Calculated properties

ScB5P6 in P-62m was studied in DFT-LDA, where its cell volume per atom equals 14.8 Å³/atom. NiSi in Pmmn was studied in DFT-LDA, where its cell volume per atom equals 11.0 Å³/atom. When NiSi (Pnma) is measured, the volume is 12.09 Å³/atom (diffraction). AuBr in P42/ncm (-1.2% (001) biaxial strain) was studied in PBE+D3, where its cell volume per atom equals 26.1 Å³/atom. Experimentally, unstrained AuBr (P42/ncm) has a volume of 28.02 Å³/atom (diffraction). Within GGA-PBE, BaCeO2F2 in R3m is found to have a cell volume per atom of 16.9 Å³/atom. Hf2WMo3N6 in P3m1 was studied in r²SCAN, where its cell volume per atom equals 10.6 Å³/atom. Sc3GaN4 in Fmmm was studied in GGA-PBEsol, where its cell volume per atom equals 10.8 Å³/atom. Within r²SCAN, Re3B in Cmcm (uniaxially strained by +1% along [100]) is found to have a cell volume per atom of 12.4 Å³/atom. Experiment gives unstrained Re3B (Cmcm) a volume of 12.21 Å³/atom (diffraction). Within GGA-PBEsol, WSiC2 in P3m1 (-1% (0001) biaxial strain) is found to have a cell volume per atom of 11.3 Å³/atom. Within GGA-PBE, B1 CsF is found to have a cell volume per atom of 28.6 Å³/atom. As measured, CsF (Fm-3m) has a volume of 27.11 Å³/atom (diffraction). GeSi2 in Cm (-0.75% biaxial strain in the (001) plane) was studied in Tersoff (force field), where its cell volume per atom equals 20.7 Å³/atom. Within PET-OMAD-S (machine-learned potential), PbSnSSe in P2/m is found to have a cell volume per atom of 26.1 Å³/atom. zinc-blende GaSb was studied in r²SCAN, where its cell volume per atom equals 28.8 Å³/atom. Within r²SCAN, hexagonal Ni2In in P63/mmc is found to have a cell volume per atom of 13.7 Å³/atom. As measured, it has a volume of 13.56 Å³/atom (diffraction). Within GGA-PBE, orthorhombic PtSi (uniaxially strained by +2% along [100]) is found to have a cell volume per atom of 15.5 Å³/atom. Experiment gives unstrained PtSi (Pnma) a volume of 14.95 Å³/atom (diffraction). Within GGA-PBE, GeTiO4 in Cmmm is found to have a cell volume per atom of 10.3 Å³/atom. Within GGA-PBE, ordered Mg0.25Hg0.25Zn0.5Te in P-4m2 (uniaxially strained by -1.5% along [100]) is found to have a cell volume per atom of 32.3 Å³/atom. Within GGA-PBEsol, 2H-CuScO2 in P63/mmc is found to have a cell volume per atom of 12.6 Å³/atom. In experiments on it, the volume is 12.77 Å³/atom (50 K, diffraction). Within GGA-PBE, PbTiSr2O6 in Fm-3m is found to have a cell volume per atom of 13.7 Å³/atom. Bi4Ga4CdCu in C222 (at a pressure of 4.5 GPa) was studied in PET-OMat-S (machine-learned potential), where its cell volume per atom equals 24.0 Å³/atom. Within PET-OMat-S (machine-learned potential), MoHfP2 in Imm2 (uniaxially strained by -3.6% along [100]) is found to have a cell volume per atom of 16.0 Å³/atom. VNCl in Cmmm (at a pressure of 2 GPa) was studied in GGA-PBE, where its cell volume per atom equals 13.6 Å³/atom. SnCdO2 in P4mm (at a pressure of 1 GPa) was studied in vdW-DF-C09 (remark: doubtful: it relaxed to a cell whose proportions differ from the given one's by over 8%), where its cell volume per atom equals 16.2 Å³/atom. Hf5SiN8 in F-43m was studied in revPBE, where its cell volume per atom equals 12.7 Å³/atom. akimotoite (MgSiO3) (+1.5% (0001) biaxial strain) was studied in GGA-PBEsol, where its cell volume per atom equals 9.0 Å³/atom. Measurements on unstrained MgSiO3 (R-3) find a volume of 8.75 Å³/atom (diffraction).